[r²SCAN+U+rVV10] VSe2F5 in P-1, no. 2: largest spin moment within a sphere = 0.75 μB
[r²SCAN+U+rVV10] VMoO5 in P4/n, no. 85: largest spin moment within a sphere = 0.67 μB [experiment: ordered moment = 0.41 μB (for V, 2 K, neutron powder diffraction)]
[r²SCAN+U] Na2AgMnF8 in Cmmm: largest spin moment within a sphere = 2.49 μB
[r²SCAN] RbCr3Se3 in P6_3/m, no. 176: largest spin moment within a sphere = 3.25 μB
[r²SCAN+rVV10] TcCl3 in R-3m, no. 166: largest spin moment within a sphere = 0.87 μB
[r²SCAN+U] CuCrO2 in R-3m, no. 166: largest spin moment within a sphere = 2.44 μB [experiment: ordered moment = 2.8 μB (single crystal, for Cr, 5 K, neutron diffraction)]
[r²SCAN] WCrB2 in Amm2, no. 38: largest spin moment within a sphere = 1.53 μB
[r²SCAN] Fe2CoRh6 in Fmmm: largest spin moment within a sphere = 3.24 μB
[r²SCAN] NbV5Ru4 in P4/mmm: largest spin moment within a sphere = 0.89 μB
[r²SCAN] Rb4HgF7 in C2/m: largest spin moment within a sphere = 0.32 μB
[r²SCAN+U] Sc2GaVO6 in R3: largest spin moment within a sphere = 1.51 μB
[r²SCAN] Ra2GdAg5S6 in C2/m: largest spin moment within a sphere = 6.96 μB
[r²SCAN+U] K3ZnMn2F9 in P-3m1, no. 164: largest spin moment within a sphere = 4.23 μB
[r²SCAN] Ag(BF4)F in P4/n: largest spin moment within a sphere = 0.39 μB
[r²SCAN+U] FeHfSbO6 in P4_2nm, no. 102: largest spin moment within a sphere = 4.06 μB, best other order less best altermagnet = -6.4 meV per magnetic atom
[r²SCAN] Ca2LaRuO6 in Pc, no. 7: largest spin moment within a sphere = 1.60 μB, best other order less best altermagnet = -0.6 meV per magnetic atom
[r²SCAN] Co5ZnGa4 in P4/mmm, no. 123: largest spin moment within a sphere = 1.02 μB
[r²SCAN] CoNi4Zn3 in P4/mmm, no. 123: largest spin moment within a sphere = 2.10 μB
[r²SCAN+U] LiCaPuO5 in C2/c, no. 15: largest spin moment within a sphere = 1.11 μB, mean spin splitting in the top 1 eV of filled states = 0.031 eV, mean spin splitting in the bottom 1 eV of empty states = 0.011 eV, best other order less best altermagnet = -0.2 meV per magnetic atom
[r²SCAN+U+rVV10] CsFeBr4 in Pnma, no. 62: largest spin moment within a sphere = 3.89 μB, best other order less best altermagnet = -1.4 meV per magnetic atom
[r²SCAN] GdPtSb in F-43m: largest spin moment within a sphere = 7.04 μB
[r²SCAN+U] BaLaCoNbO6 in P1: largest spin moment within a sphere = 2.62 μB
[r²SCAN] CrPdAu2 in Fm-3m, no. 225: largest spin moment within a sphere = 3.73 μB
[r²SCAN+rVV10] Cs2Ag2NpSe4 in C2/m: largest spin moment within a sphere = 3.11 μB